Crystal  Symmetry  Case  Method  Remark  Result  experiment
holmium dodecaboride  Fm-3m  (001) face, 7.4 Å slab  PBEsol  -  calculated band gap 0.00 eV  bulk HoB12 (Fm-3m): band gap 0 eV (metallic, no gap)
Fe4Ir4Mn4Al3Ga  P-43m  -  PBEsol  -  density of states within about 0.4 eV of the Fermi level 0.964 states/eV per atom; spin polarisation near the Fermi level -13.99 %; largest spin moment on one atom 2.780 μB; magnetocrystalline anisotropy (positive for an easy axis) 0.000 meV/atom; magnetocrystalline anisotropy per volume (positive for an easy axis) 0.000 MJ/m³; orbital moment of the most magnetic element 0.054 μB  -
Ti2WMoTe8  Pmm2  neutral Li interstitial, 24-atom cell, from the pure elements  r²SCAN+rVV10  -  defect formation energy -1.38 eV  -
TaRu6Ga5  Cmmm  (010) face, 6.4 Å slab  PBEsol  -  density of states within about 0.2 eV of the Fermi level 0.946 states/eV per atom  -
HfPd4In3  I4/mmm  (100) face, 11.6 Å slab  r2SCAN  -  mean distance to the nearest neighbour 2.768 Å; distance between the film's outermost nuclei 9.739 Å; shortest distance between two atoms 2.669 Å  -
MgGa2  P63/mmc  (0001) face, 13.6 Å slab  mBEEF  -  work function 4.63 eV  -
Ba2MoW5Se6  Pm  -  PET-MAD-S 1.6 (machine-learned potential)  -  shear modulus (Hill average) 29.62 GPa; Young's modulus (Hill average) 75.05 GPa; highest zone-centre vibration of the computed cell 254.8 cm⁻¹; energy of mixing from BaMo3Se3 and BaW3Se3 in the P63/m structure -1.432 meV/atom; Poisson's ratio (Hill average) 0.267; longitudinal speed of sound in a polycrystal 3.186 km/s  -
Y6P3TeSe2  P-1  Cl substituting for P (site 2 of 2), sublattice concentration 1/9  MS0  -  density of states within about 0.4 eV of the Fermi level 0.335 states/eV per atom  -
Cu2ZnSiS4  Pmn21  Ge substituting for Si, 1 in 4  r²SCAN+D3(BJ)-ATM  -  substitution energy 0.98 eV  -
Pt2AgS3  P-3m1  neutral Pt on the Ag site, simulation box of 36 atoms  rev-vdW-DF2  doubtful: the moment doesn't fit the electron count, so bands are partly filled on this k-mesh  calculated gap between filled and empty levels 0.000 eV  -
Hg3SeTe2  I-4m2  (100) surface, 4.5 Å film  PET-OMAD-S (machine-learned potential)  -  surface energy 0.14 J/m2  -
CuAlGe  F-43m  -  PBEsol  -  density of states within about 0.4 eV of the Fermi level 0.260 states/eV per atom  -
Ge2Sb2Se5  P-3m1  atomically thin sheet, 2 monolayers  r²SCAN+rVV10  -  calculated band gap 0.43 eV  -
VW3Cr4  P4/mmm  (110) face, 6.3 Å slab  HSEsol  -  work function 5.03 eV  -
MgScCrS4  Imma  neutral Cr on the Mg site, simulation box of 28 atoms  PBEsol  -  calculated gap between filled and empty levels 0.000 eV  -
Hf3GaN  Cmcm  neutral N interstitial, 30-atom cell, from the pure elements  r2SCAN  doubtful  defect formation energy -1.54 eV  -
FeNi2InC  P4/mmm  -  HISS  not the ground state  density of states within about 0.4 eV of the Fermi level 0.235 states/eV per atom; spin polarisation near the Fermi level 11.04 %; largest spin moment on one atom 2.685 μB  -
PtSnS  Pca21  -  r2SCAN  -  volume 19.5 Å³/atom  -
ScMnFeB2  I-4m2  -  LDA  -  density of states within about 0.4 eV of the Fermi level 0.611 states/eV per atom; spin polarisation near the Fermi level 23.19 %; largest spin moment on one atom 1.694 μB  -
In2BiSbTe4  P2/m  neutral Te-site vacancy (next to 1 Bi, 3 In and 2 Sb), pure-element reservoirs, 32-atom supercell  PET-OMAD-S (machine-learned potential)  -  defect formation energy 0.66 eV  -
Cd3Hg4ZnS8  Pm  -  r2SCAN  -  lattice constant a 6.735 Å; lattice constant b 4.119 Å; lattice constant c 14.36 Å  -
triiron boride  Pnma  (010) face, 16.3 Å slab  GAM  doubtful  work function 3.71 eV  -
Ti2VGe2  P4/mbm  (100) face, 6.5 Å slab  PBEsol  -  work function 4.10 eV  -
BaCaCdAs2  Cmc21  -  LDA  doubtful: it includes the strain energy of another functional's geometry  energy of formation -1.02 eV/atom  -
GaSiTe4  I-4  I substituting for Te, sublattice concentration 1/20  HSE06  -  density of states within about 0.4 eV of the Fermi level 0.549 states/eV per atom  -
Ga8N5P3  P3m1  C substituting for N (site 1 of 5), sublattice concentration 1/15  r2SCAN  -  lattice constant a 3.413 Å; lattice constant c 22.84 Å; mean distance from the doped site to its 4 nearest neighbours 2.003 Å; change in volume per atom 0.191 %  -
magnesium telluride  R-3m  neutral F interstitial, simulation box of 28 atoms  HSE06+D3(BJ)  doubtful: the moment doesn't fit the electron count, so bands are partly filled on this k-mesh  calculated widest gap near the Fermi level 2.719 eV; calculated gap between filled and empty levels 0.000 eV; net spin moment of the cell 0.750 μB; largest spin moment on one atom 0.105 μB  undoped MgTe (F-43m): band gap 3.67 eV (2 K)
VCuAl  P4/nmm  -  WC  -  density of states within about 0.4 eV of the Fermi level 0.587 states/eV per atom  -
Nb4ZnAlC2  P-6m2  P substituting for C, 1 in 8  HSE06  -  substitution energy 1.56 eV  -
La3Ni2Ge2  Immm  -  LDA  doubtful: it includes the strain energy of another functional's geometry  energy of formation -0.56 eV/atom  -
NaSrLaF6  P3  O substituting for F (next to 8 F, 1 La, 1 Na and 2 Sr), dopant: O, 8.33%  HSE06  -  calculated widest gap near the Fermi level 4.012 eV; calculated gap between filled and empty levels 3.667 eV; net spin moment of the cell 1 μB; largest spin moment on one atom 0.912 μB  -
PtPd3P  C2/m  -  PET-MAD-S 1.6 (machine-learned potential)  without LO-TO splitting  top optical phonon 320 cm-1  -